At the LDA level, GaN (space group P63/mmc) (at 1.5 GPa) shows a directional harmonic mean hole mass ⟨1/m_h*⟩⁻¹ of 1.502 m_e. Experimentally, GaN (hexagonal, P63mc) at ambient pressure has a hole mass of 0.8 m_e (300 K).

At the PBE level, V2CuMnO7 (space group C2) shows a mean atomic volume of 12.8 Å3/atom.

At the LDA (VWN) level, Mo3NbC2N2 (space group Pm) (-2.4% (010) biaxial strain, out-of-plane dimension fixed) shows a N(E) within ~0.2 eV of E_F of 0.264 states/eV per atom.

At the PBEsol level, Ba3HfSn2S9 (space group Cmmm) shows a mean atomic volume of 24.8 Å3/atom.

According to PET-OMat-S (machine-learned potential), cubic SrF2 (+2% (110) biaxial strain, out-of-plane dimension fixed) has an energy relative to the unstrained structure of 6.135 meV atom⁻¹ and a ⟨σ_∥⟩ (tension positive) of 2.788 GPa.

According to PBE, Zn2Cd2MgSe5 (space group C2/m) has a computed VBM–CBM gap of 0.00 eV.

According to PBE, BaPbV2Se6 (space group P-6m2) (at 2 GPa) has a unit-cell edge length a of 6.862 angstrom, a c-axis lattice parameter of 5.808 angstrom, a crystallographic density D_x of 6.451 g/cm³, an average distance from each atom to its closest neighbor of 2.682 angstrom, a minimum first-shell distance around V of 2.489 angstrom and a distance from V to its farthest first-shell neighbor of 2.503 angstrom.

According to r2SCAN, Cd2ZnSSe2 (space group Cm) (+2% biaxial strain in the (100) plane, other dimensions held) has a ⟨σ_∥⟩ (tension positive) of 2.386 GPa.

At the PET-MAD-S 1.6+D3(BJ) (machine-learned potential) level, Na5Cl4Br (space group R-3m) shows a mean atomic volume of 22.2 Å3/atom.

At the PBE+D3(BJ) level, Na2O (space group Pn-3m) (at a pressure of 2 GPa) shows a mean atomic volume of 19.5 Å3/atom. When Na2O (Fm-3m) at ambient pressure is measured, the volume is 14.25 Å³/atom (diffraction).

At the PBE+D3(BJ) level, SnHf3Se8 (space group P-3m1) shows a mean atomic volume of 24.8 Å3/atom.

According to PBEsol, a 2D form of Sb2S3 (under an in-plane biaxial strain of +0.75%) has a directional harmonic mean hole mass ⟨1/m_h*⟩⁻¹ of 2.122 m_e, an energy relative to the unstrained structure of 0.477 meV atom⁻¹ and an average in-plane stress (tensile positive) of 0.266 N/m.

At the PBEsol level, InAgAsCl (space group I2_12_12_1) (biaxially strained by -1% in the (001) plane) shows a unit-cell edge length a of 6.066 angstrom, a unit-cell edge length b of 6.487 angstrom, a c-axis lattice parameter of 10.98 angstrom, a crystallographic density D_x of 5.118 g/cm³, an average distance from each atom to its closest neighbor of 2.561 angstrom and a minimum first-shell distance around Cl of 2.687 angstrom.

According to PET-OMat-S (machine-learned potential), Mg2CaAs2 (space group P-3m1) has a mean atomic volume of 23.8 Å3/atom. Experiment gives it a volume of 23.26 Å³/atom (diffraction).

According to PBEsol, MgS2 (space group R-3m) (remark: doubtful) has an orientationally averaged electronic relative permittivity ε_r,∞ of 6.274 and a mean long-wavelength refractive index of 2.505.

According to WC, BaMgC2O6 (space group R-3m) has a computed VBM–CBM gap of 4.07 eV.

According to HSE06@PBE, AlGaIn2S6 (space group P-6m2) (at a pressure of 2 GPa) has a computed E_g (direct) of 1.479 eV.

According to PBEsol, BaCuSnO4 (space group I4mm) has a mean atomic volume of 13.6 Å3/atom.

According to LDA, Ba2TiSnO6 (space group Fm-3m) has a mean atomic volume of 12.9 Å3/atom.

According to PBEsol, beta-Si3N4 (biaxially strained by -2.4% in the (0001) plane) has a strain along the (0001) plane normal of 1.179 %.

At the WC level, AlSrSiH (space group P3m1) (remark: doubtful: it includes the strain energy of another functional's geometry) shows a ΔE_f of -0.48 eV atom⁻¹.

At the MACE-MPA-0 (machine-learned potential) level, Ni2CoMg6 (space group P2) shows a mean atomic volume of 17.3 Å3/atom.

According to MACE-MPA-0+D3(BJ) (machine-learned potential), SnNa4O3 (space group Cc) (biaxially strained by -0.8% in the (100) plane) has an energy relative to the unstrained structure of 0.491 meV atom⁻¹ and a ⟨σ_∥⟩ (tension positive) of -0.612 GPa.

At the GFN1-xTB (tight binding) level, Ag2ClBr (space group Imma) (+1.2% biaxial strain in the (001) plane) shows a computed E_g (direct) of 1.653 eV.